Computed values

Task: estimate the DFT-LDA result for TiN.
Answer: D(E) averaged from about 0.2 eV below to about 0.2 eV above EF 0.404 states/eV per atom and mean magnitude of the group velocity on the Fermi surface 7.294 10⁵ m/s

Task: estimate the DFT (PBE) result for Zr2Co12P7 in P-6.
Answer: heat of formation -0.81 eV atom⁻¹

Q: What does PET-OMat-S (machine-learned potential) give for GaScN2 in R3m?
A: The heat of formation is -1.02 eV atom⁻¹.

Q: What does DFT (PBE) give for cubic Cu2O in Pn-3m (strained +3% in shear between [001] and [110])?
A: The nearest-neighbor distance averaged over all atoms is 1.865 Å, the shortest bond length from O to its first coordination sphere is 1.864 Å and the first-shell O bond distance (max.) is 1.868 Å.

Q: What does HSEsol give for wurtzite AlN in P63mc (at 6 GPa)?
A: The theoretical minimum vertical band gap is 5.603 eV.
In experiments on AlN (wurtzite, P63mc) at ambient pressure, the band gap is 6.2 eV (300 K, direct).

Task: estimate the DFT (PBEsol) result for monoclinic RuSTe in Cm.
Answer: heat of formation -0.26 eV atom⁻¹

Q: What does PBE+D3 give for HgPbSe2 in P3m1?
A: The cell volume per atom is 33.9 Å^3/atom.

Task: estimate the DFT (PBEsol) result for monoclinic GeSi3O8 in C2.
Answer: cell volume per atom 14.8 Å^3/atom

Q: What does vdW-DF-C09 give for orthorhombic VGaHg4O8 in F222 (strained +5.4% in shear between [001] and [010])?
A: The theoretical bandgap is 0.85 eV.

Q: What does r2SCAN meta-GGA give for trigonal Al2Mo3Ti3C4 in P3m1?
A: The D(E) averaged from about 0.4 eV below to about 0.4 eV above EF is 0.408 states/eV per atom.

Task: estimate the DFT (PBEsol) result for rhombohedral ScInO3 in R3m.
Answer: cell volume per atom 12.8 Å^3/atom

Q: What does DFT (PBE) give for InGaTe2 in I4/mcm (+3.6% biaxial strain in the (001) plane)?
A: The frequency of the lowest Γ-point optical mode (negative values denote imaginary frequencies) is -30.89 cm-1.

Q: What does PBE+D4 give for t-Te (biaxially strained by -2.4% in the (0001) plane)?
A: The cell volume per atom is 31.1 Å^3/atom.
Experimentally, unstrained Te (P3121) has a volume of 34.00 Å³/atom (diffraction).

Q: What does DFT (PBEsol) give for rhombohedral AlCuNBr in R3m?
A: The cell volume per atom is 16.5 Å^3/atom.

Task: estimate the DFT-LDA result for rhombohedral ZnSiO3 in R32 (uniaxial [0001] strain of +1.2%).
Answer: E_strain 1.567 meV per atom and applied uniaxial stress (σ > 0 for tension) 4.811 GPa

Task: estimate the PET-OMAD-S (machine-learned potential) result for cubic Ti2SrBaO6 in Fm-3m.
Answer: cell volume per atom 12.2 Å^3/atom

Q: What does MEAM (force field) give for tetragonal Fe in I4/mmm (-1.5% (001) biaxial strain, out-of-plane dimension fixed)?
A: The E_strain is 10.49 meV per atom and the half-trace of the in-plane stress tensor (compression negative) is -8.551 GPa.

Task: estimate the DFT (PBE) result for orthorhombic NiCoFeRe in Pmmm (remark: not the ground state).
Answer: volumetric mass density 12.93 g/cm3, nearest-neighbor distance averaged over all atoms 2.499 Å, lattice constant a 3.487 Å, lattice constant b 3.582 Å, lattice parameter c 3.698 Å and average of the 12 shortest interatomic distances from the Re site 2.538 Å

Q: What does PET-MAD-S 1.6 (machine-learned potential) give for orthorhombic VTiN2 in Pmm2 (biaxially strained by +2% in the (010) plane)?
A: The cell volume per atom is 9.4 Å^3/atom.

Q: What does r2SCAN meta-GGA give for cubic K3CsCl4 in Pm-3m?
A: The cell volume per atom is 34.6 Å^3/atom.

Task: estimate the MACE-MPA-0 (machine-learned potential) result for TaNb3P4 in R-3m.
Answer: heat of formation -0.57 eV atom⁻¹

Task: estimate the DFT (PBE) result for trigonal ScLuO3 in P3m1 (remark: doubtful: the cell is unstable against strain in DFT).
Answer: elastic stiffness c11 252.9 GPa, elastic stiffness c12 151.6 GPa, elastic stiffness c13 101.7 GPa, elastic stiffness c33 167.2 GPa and elastic stiffness c44 74.87 GPa

Task: estimate the AM05 result for orthorhombic Bi2Ba8AsP in Amm2.
Answer: D(E) averaged from about 0.4 eV below to about 0.4 eV above EF 0.544 states/eV per atom

Task: estimate the DFT-LDA result for ZnGeN2 in P-6m2 (at 6 GPa).
Answer: cell volume per atom 11.6 Å^3/atom
When ZnGeN2 (Pna21) at ambient pressure is measured, the volume is 11.40 Å³/atom (diffraction).